Calculated properties

Crystal; Space group; System; Functional; Remark; Result; experimental value
RbTlZn2Bi2; P-3m1; -; DFT-PBEsol; -; "D(E) averaged from about 0.2 eV below to about 0.2 eV above EF 0.102 states/eV per atom; Voigt–Reuss–Hill shear modulus 12.83 GPa; modulus of elasticity (Hill average) 32.96 GPa; elastic modulus C11 61.05 GPa; elastic modulus C12 27.71 GPa; elastic modulus C13 16.95 GPa"; -
ordered Cd0.8Hg0.2S0.8Te0.2; Cm; +1.6% biaxial strain in the (001) plane; Stillinger-Weber (force field); -; "energy relative to the unstrained structure 4.334 meV per atom; average of the two in-plane principal stresses (tension taken as positive) 1.626 GPa"; -
2H-LiTaS2; P63/mmc; -1% uniaxial strain along [1-100]; DFT-PBEsol; -; "directionally averaged hole effective mass (harmonic mean) 0.620 m_0; energy relative to the unstrained structure 1.038 meV per atom; stress along the uniaxial loading direction (positive for tension) -1.985 GPa"; -
CH3N3O2Se; P-1; at 2 GPa; DSH; -; theoretical energy gap 6.88 eV; -
Pd3PtNi6; Pm; Pm order with 18% unlike pairs; DFT (r2SCAN); -; "lattice parameter a 6.335 angstrom; unit-cell parameter b 2.660 angstrom; lattice parameter c 7.709 angstrom; ρ_calc 11.41 g cm⁻³; mean distance to the closest neighbouring atom 2.498 angstrom"; -
BaLa5O8; I-4; -; DFT (LDA); doubtful: it includes the strain energy of another functional's geometry; ΔEf -3.46 eV atom⁻¹; -
Mn4Ni3Al; Immm; -; MACE-MPA-0 (machine-learned potential); doubtful: it relaxed to a cell whose proportions differ from the given one's by over 8%; volume 11.6 Å³/atom; -
Hf4Ru5Li; P4/mmm; on the lattice of Hf4Ru5Zn; DFT (r2SCAN); doubtful: the average over energy may be far from the value at the Fermi level itself, and can even change the other way; D(E) averaged from about 0.2 eV below to about 0.2 eV above EF 0.572 states/eV per atom; -
NaBaPbNbO6; F-43m; -; DFT-PBEsol; -; volume 14.0 Å³/atom; -
fcc Fe; Fm-3m; -1% uniaxial strain along [110]; MEAM (force field); -; "energy relative to the unstrained structure -12.47 meV per atom; stress along the uniaxial loading direction (positive for tension) 3.670 GPa"; -
Pb7SnSe8; Fm-3m; -0.5% biaxial strain in the (001) plane; PET-MAD-S 1.6 (machine-learned potential); -; "energy relative to the unstrained structure 0.535 meV per atom; average of the two in-plane principal stresses (tension taken as positive) -0.614 GPa"; -
Bi2Sb4Se9; P-1; -; r2SCAN+rVV10; doubtful: it includes the strain energy of another functional's geometry; ΔEf -0.33 eV atom⁻¹; -
Co4CuAl5; R-3m; -; TPSS; -; D(E) averaged from about 0.2 eV below to about 0.2 eV above EF 0.558 states/eV per atom; -
Co3GeSi; Cmcm; no spin; DFT (r2SCAN); -; "D(E) averaged from about 0.4 eV below to about 0.4 eV above EF 0.740 states/eV per atom; relative energy (reference: run with ferromagnetic initial moments) 64.30 meV per Co atom"; -
YLuH2O2S2; Pm; -1.2% biaxial strain in the (001) plane; hybrid DFT (HSE06); -; theoretical energy gap 3.66 eV; -
Cu2NiSn; P4/mmm; -; rMS-RPBEl; -; volume 13.5 Å³/atom; Cu2NiSn (Fm-3m): volume = 13.26 Å³/atom (diffraction)